kotulskite (PdTe) [#194], (10-10) slab, sites: 1 | RPA, on RPBE's structures | adsorption energy ΔE$_{ads}$ of H at the random-phase approximation (RPA) level 0.29 eV | adsorption energy ΔE$_{ads}$ of S at the random-phase approximation (RPA) level 0.59 eV | RPA adsorption energy difference ΔE_H* − ΔE_S* -0.29 eV
Be5Te3Se2 [C2], (42-1) surface | r2SCAN+rVV10 | E$_{surf}$ 0.61 J m⁻²
Gd$_2$Mo$_3$O$_{12}$ [#15] | r2SCAN+U+rVV10 | calculated direct band gap 3.66 eV
Al$_2$C$_2$Cr$_3$Ti [#156] | r2SCAN | K$_0$ 154 GPa
TaGe2 [P6222] | r2SCANh | E$_f$ -0.23 eV/atom
FePt$_{15}$Se$_{16}$ [#42] | HSE06 | calculated band gap E$_g$ 0.91 eV
fcc Ni(111) surface, no spin | r2SCAN+rVV10 | work function Φ 5.32 eV; vs expt.: work function = 5.35 eV (fcc, (111) face)
K$_5$O$_4$Sc [#59], neutral vacancy on the O sublattice, O-rich | r2SCAN | formation energy E$_f$ 5.51 eV